{"formula": "δ2-molybdenum mononitride", "case": "+2% uniaxial strain along [1-100]", "xc": "PBE", "E(ε) − E(0) [meV per atom]": 5.361, "σ (uniaxial, tension positive) [GPa]": 8.860}
{"formula": "LaCuOSe", "sg": "P4/nmm", "case": "on the lattice of LaCuOTe", "xc": "PBE0", "calculated band-gap energy [eV]": 2.5, "observed": "unstrained LaCuOSe (P4/nmm): band gap 2.82 eV"}
{"formula": "monoclinic Hf3N8Si3", "sg": "C2", "xc": "SevenNet-0 (machine-learned potential)", "bulk modulus B0 [GPa]": 173}
{"formula": "orthorhombic I3InTl2", "sg": "Cmmm", "xc": "WC", "ΔEf [eV/atom]": -0.8}
{"formula": "trigonal HgMgS3Zn", "sg": "P3m1", "case": "on the lattice of CdHgZnS3", "xc": "PBEsol", "calculated Eg^dir [eV]": 0.787}
{"formula": "AgAl", "sg": "Fd-3m", "xc": "revPBE", "average volume per atom [Å³/atom]": 18, "observed": "AgAl (R-3m): volume 17.18 Å³/atom (diffraction)"}
{"formula": "monoclinic Pb8S7Se", "sg": "P2/m", "xc": "CHGNet 0.3.0 (machine-learned potential)", "average volume per atom [Å³/atom]": 28}
{"formula": "zinc-blende indium arsenide", "sg": "F-43m", "case": "-3% biaxial strain in the (001) plane", "xc": "PBEsol+D3", "remark": "without LO-TO splitting", "maximum zone-center phonon frequency (no LO-TO splitting) [cm^-1]": 228, "observed": "unstrained InAs (zinc blende, F-43m): highest zone-centre phonon 217.3 cm⁻¹ (300 K, Raman)"}